Computed values

monoclinic SrNb₂O₆, Hᵢ center by HSE06 (remark: further charges may be stable) → (+1/0) donor level above the valence band 4.15 eV, (+1/0) donor level below the conduction band 0.38 eV
orthorhombic BaNdGaO₄ (P2₁2₁2₁), V_Ga center by r2SCAN with HSE06 band edges (remark: further charges may be stable) → N_unpaired (q = +1) 0.00, N_unpaired (q = 0) 1, N_unpaired (q = -1) 0.00, N_unpaired (q = -2) 1, N_unpaired (q = -3) 0.00
orthorhombic perovskite SrHfO₃ (Pnma), Li_Sr center, in the growth that favours it most by r2SCAN with HSE06 band edges → formation energy with the Fermi level at midgap 0.24 eV
2H-NbSe₂ by r2SCAN+rVV10 → V/N 22.3 Å^3/atom; vs measured: volume 21.44 Å³/atom (diffraction)